First-principles data

We ran SCAN+rVV10 on α-quartz SiO$_{2}$ (space group P3$_{2}$21, no. 154) and found that its energy difference ΔE with respect to the I41/amd phase is -59.68 meV per atom.
We ran PET-MAD-S 1.6 (machine-learned potential) on CdHg2ZnTe4 (space group R3m) and found that its G$_{H}$ is 13.90 GPa, its isotropic Young's modulus in the Voigt–Reuss–Hill (VRH) scheme is 37.42 GPa, its C$_{11}$ is 62.50 GPa, its C$_{12}$ is 30.41 GPa, its C$_{13}$ is 26.54 GPa and its C$_{33}$ is 73.29 GPa.
We ran PBEsol+DMFT on Fe4PtAl2 (space group R-3m) (at 2 GPa) and found that its maximum long-time d-shell magnetic moment in the paramagnetic phase is 1.965 Bohr magnetons and its largest instantaneous d-electron local moment is 2.413 Bohr magnetons.
We ran mBEEF on Ba2SrRuS6 (space group I4/m) and found that its net magnetic moment μ is 0.00 μB/atom.
When tetragonal Li$_{3}$TaSe$_{4}$ (space group I-42m, no. 121) is calculated with PET-OMAD-S (machine-learned potential), the G$_{H}$ is 5.40 GPa, the isotropic Young's modulus in the Voigt–Reuss–Hill (VRH) scheme is 15.13 GPa, the C$_{11}$ is 34.26 GPa, the C$_{12}$ is 20.98 GPa, the C$_{13}$ is 22.27 GPa and the C$_{33}$ is 31.87 GPa.
When α-CdP$_{2}$ is calculated with HSE06, the computed energy gap is 2.13 eV. Measurements on CdP2 (phase not stated) find a band gap of 1.93 eV (approximate).
We ran r2SCAN on monoclinic C$_{16}$H$_{24}$Br$_{4}$CuN$_{2}$ (space group C2, no. 5) (same cell size and shape as C$_{16}$H$_{24}$Cl$_{4}$CuN$_{2}$) and found that its maximum local spin moment is 0.490 Bohr magnetons.
We ran PBEsol on tetragonal UCo$_{2}$Ge$_{2}$ (space group I4/mmm, no. 139) (biaxially strained by +0.8% in the (001) plane) and found that its mean density of states in a window of roughly ±0.2 eV centred on E$_{F}$ is 1.728 states/eV per atom, its spin polarization ratio near the Fermi energy is 67.17 %, its maximum local spin moment is 1.509 Bohr magnetons, its E(ε) − E(0) is 0.688 meV per atom and its average in-plane stress (σ$_{xx}$ + σ$_{yy}$)/2 (tensile > 0) is 1.251 GPa.
When Ti5Cr3C2N2 (space group C2) (on the lattice of Ti5Mo3C2N2) is calculated with r2SCAN (remark: doubtful), the average distance from each atom to its closest neighbor is 2.016 Å and the mean bond length between the Cr site and its 3 nearest neighbours is 2.054 Å.
When triclinic C$_{12}$H$_{14}$MnN$_{4}$O$_{14}$ (space group P-1, no. 2) is calculated with PBE0-1/3, the maximum local spin moment is 4.533 Bohr magnetons.
We ran SevenNet-l3i5+D3(BJ) (machine-learned potential) on rhombohedral ordered Cd$_{0.25}$Hg$_{0.75}$S (space group R3m, no. 160) (-2.4% [11-20] uniaxial strain) and found that its volume is 25.7 A^3/atom.
When tetragonal Ta$_{5}$V$_{2}$ (space group I4/mmm, no. 139) is calculated with MS1, the computed energy gap is 0.00 eV.
We ran LDA on tetragonal CsAuBr₃ perovskite and found that its conduction-band effective mass is 0.18 m₀.
We ran GAM on Au2CuSn4 (space group C2/m) (at 1 GPa) and found that its mean density of states in a window of roughly ±0.2 eV centred on E$_{F}$ is 0.336 states/eV per atom.
We ran r2SCAN+rVV10 on Pb3Sb2O8 (space group C2/m) (+3% biaxial strain in the (001) plane) and found that its volume is 16.4 A^3/atom.
We ran r2SCAN on monoclinic Na$_{6}$CdSn$_{2}$ (space group C2/m, no. 12) (at a pressure of 2 GPa) and found that its longest Na–neighbour distance in the first coordination sphere is 3.779 Å and its (V − V$_{0}$)/V$_{0}$ is -9.085 %.
We ran r2SCAN on monoclinic BaLaFeSnO$_{6}$ (space group Pc, no. 7) (FM) and found that its volume is 13.2 A^3/atom.
When tetragonal YScGa$_{2}$N$_{4}$ (space group I-4m2, no. 119) is calculated with HSE06, the computed E$_{g}$^dir is 2.626 eV and the median energy of optical transitions is 7.141 eV.
When triclinic As$_{9}$Se$_{4}$S$_{2}$ (space group P-1, no. 2) is calculated with PBEsol, the E$_{form}$ is -0.04 eV atom⁻¹.
When triclinic C$_{10}$H$_{14}$O$_{4}$Pt (space group P-1, no. 2) is calculated with rVV10, the volume is 9.2 A^3/atom. In the lab, C10H14O4Pt (P-1) shows a volume of 9.54 Å³/atom (200 K, diffraction).
When orthorhombic Hf$_{2}$ZrNi$_{4}$Ge$_{2}$Si$_{2}$ (space group Immm, no. 71) is calculated with PBEsol, the mean density of states in a window of roughly ±0.4 eV centred on E$_{F}$ is 0.375 states/eV per atom, the G$_{H}$ is 112.3 GPa, the isotropic Young's modulus in the Voigt–Reuss–Hill (VRH) scheme is 279.3 GPa, the VRH Poisson's ratio is 0.243, the polycrystalline P-wave velocity is 5.916 km/s and the polycrystalline transverse sound velocity is 3.447 km/s.
When trigonal CoAu$_{5}$Al$_{2}$Bi$_{2}$ (space group P3m1, no. 156) is calculated with MACE-MPA-0 (machine-learned potential), the bulk modulus B is 67 GPa.
When monoclinic Y2O3 (space group C2/m) (+1.5% biaxial strain in the (010) plane) is calculated with PBEsol, the orientationally averaged effective hole mass (harmonic average) is 1.284 m₀, the E(ε) − E(0) is 4.578 meV per atom and the average in-plane stress (σ$_{xx}$ + σ$_{yy}$)/2 (tensile > 0) is 3.771 GPa.
When CsFeI3 (space group P63/mmc) (spins ferromagnetic) is calculated with HISS, the computed energy gap is 3.80 eV.